[PBEsol] Br6 Ge1 Zn1, 2D sheet: electron affinity = 5.6 eV
[r2SCAN+rVV10] InGaSSe in R3m (remark: doubtful: it includes the strain energy of another functional's geometry): ΔEf = -0.7 eV atom⁻¹
[Stillinger-Weber (force field)] wurtzite mercuric selenide (remark: without LO-TO splitting): highest Γ-point phonon frequency = 216 1/cm; vs experiment: HgSe (F-43m): highest zone-centre phonon 133 cm⁻¹ (90 K, Raman scattering)
[r2SCAN+D3(BJ)] cubic SrTiO3 in Pm-3m, +3% uniaxial strain along [001] (remark: without LO-TO splitting): highest Γ-point phonon frequency = 542 1/cm; vs experiment: unstrained SrTiO3 (cubic perovskite, Pm-3m): highest zone-centre phonon 546 cm⁻¹ (earlier experimental reports)
[r2SCAN] yttrium orthoniobate in P2₁/c, monoclinic: shortest Y–X distance (X in the first shell) = 2.212 Å, longest center-to-vertex distance in the Y coordination polyhedron = 2.346 Å
[PBE] Al12 Nb1 Ta2 Ti1 in Pmmm, orthorhombic: DOS within ~0.4 eV of EF = 0.247 states/eV per atom
[PBE] CrPSe4, sheet, on the lattice of CrPS4: mean nearest-neighbour distance = 2.264 Å, thickness excluding van der Waals radii = 4.235 Å, average Se-site bond length (first coordination sphere) = 2.220 Å
[PBE] zircon-type yttrium orthoarsenate, +1.6% [100] uniaxial strain: volume = 14 Å³ per atom; vs experiment: unstrained YAsO4 (I41/amd): volume 12.40 Å³/atom (diffraction)
[LDA] ordered Ga₀.₅Al₀.₅P in P3m1, trigonal, fixed GaAlAs₂ cell: incompressibility = 52 GPa
[RPBE] HfZrTi2O8 in Cm (remark: doubtful: the cell may not be fully relaxed): directional harmonic mean hole mass ⟨1/mh*⟩⁻¹ = 2.804 m_e
[r2SCAN] Ag9 Au1 In2 in P4/mmm, tetragonal, +2.4% (100) biaxial strain: DOS within ~0.4 eV of EF = 0.251 states/eV per atom
[r2SCAN] Al4 Co1 Ni1 Ru2 in Cmmm, orthorhombic, -3% (001) biaxial strain: volume = 12 Å³ per atom
[r2SCAN] K1 Na1 O1 in F4̄3m, cubic: volume = 18 Å³ per atom
[MACE-MPA-0 (machine-learned potential)] CeRuPO in P4/nmm, at 15 GPa: volume = 15 Å³ per atom
[PBE] CsCl-type CoFe: a-axis lattice constant = 2.850 Å, density = 8.232 g/cm^3, mean nearest-neighbour distance = 2.468 Å; vs experiment: a = 2.86 Å (wairauite), density 8.23 g/cm³ (wairauite, calculated from X-ray cell)
[WC] dipotassium selenide in P6₃/mmc, hexagonal, under 0.5 GPa: CBM effective mass = 0.25 m_e